* rhombohedral ScAlN2 (R3m): PET-OMat-S+D3(BJ) (machine-learned potential) mean lattice thermal conductivity at 300 K 81.28 W/(m K), lattice thermal conductivity across the c axis at 300 K 94.66 W/(m K), lattice thermal conductivity along the c axis at 300 K 54.51 W/(m K), mean lattice thermal conductivity at 300 K with a single isotope of each element 81.35 W/(m K)
* tetragonal Al2AsP (P-4m2), superlattice with 3/3 periodicity: DFT-PBEsol mean lattice thermal conductivity at 300 K 34.57 W/(m K), lattice thermal conductivity across the c axis at 300 K 41.43 W/(m K), lattice thermal conductivity along the c axis at 300 K 20.86 W/(m K), mean lattice thermal conductivity at 300 K with a single isotope of each element 34.57 W/(m K)
* trigonal calcium metatantalate (CaTa2O6) (P-31m): DFT-PBEsol (remark: doubtful) mean lattice thermal conductivity at 300 K 4.622 W/(m K), lattice thermal conductivity across the c axis at 300 K 5.612 W/(m K), lattice thermal conductivity along the c axis at 300 K 2.642 W/(m K), mean lattice thermal conductivity at 300 K with a single isotope of each element 4.634 W/(m K)
* rhombohedral magnesium silicon nitride (MgSiN2) (R-3m): PET-OMat-S (machine-learned potential) mean lattice thermal conductivity at 300 K 40.80 W/(m K), lattice thermal conductivity across the c axis at 300 K 43.36 W/(m K), lattice thermal conductivity along the c axis at 300 K 35.67 W/(m K), mean lattice thermal conductivity at 300 K with a single isotope of each element 43.48 W/(m K); vs measured: MgSiN2 (Pna21): thermal conductivity 21.9 W/(m K) (ceramic), thermal conductivity 23 W/(m K) (ceramic, 300 K), thermal conductivity 23 W/(m K) (polycrystal, 300 K)
* zinc-blende boron phosphide (F-43m): PET-MAD-S 1.6 (machine-learned potential) mean lattice thermal conductivity at 300 K 452.7 W/(m K), mean lattice thermal conductivity at 300 K with a single isotope of each element 498.8 W/(m K); vs measured: thermal conductivity 490 W/(m K) (295 K, time-domain thermoreflectance)
* antifluorite sodium telluride, at 4.5 GPa: PET-OMAD-S (machine-learned potential) mean lattice thermal conductivity at 300 K 7.004 W/(m K), mean lattice thermal conductivity at 300 K with a single isotope of each element 7.161 W/(m K)
* cubic lithium oxide (Li2O) (Fm-3m): DFT-PBEsol (remark: doubtful) mean lattice thermal conductivity at 300 K 20.72 W/(m K), mean lattice thermal conductivity at 300 K with a single isotope of each element 21.41 W/(m K)
* O3-NaScO2 (R-3m): PET-OMat-S (machine-learned potential) mean lattice thermal conductivity at 300 K 9.727 W/(m K), lattice thermal conductivity across the c axis at 300 K 11.94 W/(m K), lattice thermal conductivity along the c axis at 300 K 5.300 W/(m K), mean lattice thermal conductivity at 300 K with a single isotope of each element 9.731 W/(m K)